DFT results

| Crystal | Symmetry | System | Theory | Remark | Result | measured |
|---|---|---|---|---|---|---|
| Ba2SrZn3O6 | C2 | - | PBEsol+U | doubtful: it includes the strain energy of another functional's geometry | energy of mixing from BaZnO2 and SrZnO2 in the P3121 structure 2.141 meV/atom | - |
| BaAgO2 | Cmmm | - | DFT-r2SCAN | - | bulk modulus 96 GPa | - |
| SrWO4 | I41/amd | - | DFT-HSE06 | - | formation energy -2.7 eV per atom | SrWO4 (I41/a): formation enthalpy = -1639 kJ/mol (298 K, Barin's thermochemical tables) |
| Mg2Ga2S2Se3 | - | Cl_S in a sheet, 25% Cl doping | MVS | - | theoretical gap between filled and empty levels 0.000 eV | - |
| Zr6AlO | R-3 | - | DFT-PBEsol | without LO-TO splitting | highest zone-center phonon frequency 461 cm⁻¹ | - |
| Ta4RhGa | I422 | - | r2SCAN+rVV10 | - | density of states within about 0.4 eV of the Fermi level 0.832 states/eV per atom | - |
| Nd2CN2O2 | P-3m1 | - | DFT-r2SCAN | - | formation energy -2.4 eV per atom | - |
| YRh2As2 | P4/nmm | neutral Rh interstitial, 30-atom cell | DFT-r2SCAN | - | largest shift of a host atom 0.409 Å | - |
| rock-salt ScS | Fm-3m | Co substituting for Sc, 1 in 16 | DFT-r2SCAN | doubtful: two programs disagree under PBEsol | substitution energy 2.4 eV | - |
| (100)-oriented ZrCu2Si2 surface | I4/mmm | 7.4 Å thick layer | r2SCAN+SOC | doubtful: it includes the strain energy of another functional's geometry | surface energy 1.9 J/m² | - |
| Nb3V2N5 | P-6m2 | P_N (next to 3 Nb and 3 V), 1/20 substitution | DFT-r2SCAN | - | lattice constant a 2.903 Å; lattice constant c 14.02 Å; mean distance from the doped site to its 6 nearest neighbours 2.290 Å; change in volume per atom 2.561 % | - |
| ordered PtS0.5Se1.5 | - | Sb_Se (site 5 of 6) in a sheet, 16.7% Sb doping | DFT-PBEsol | - | density of states within about 0.4 eV of the Fermi level 0.429 states/eV per atom | - |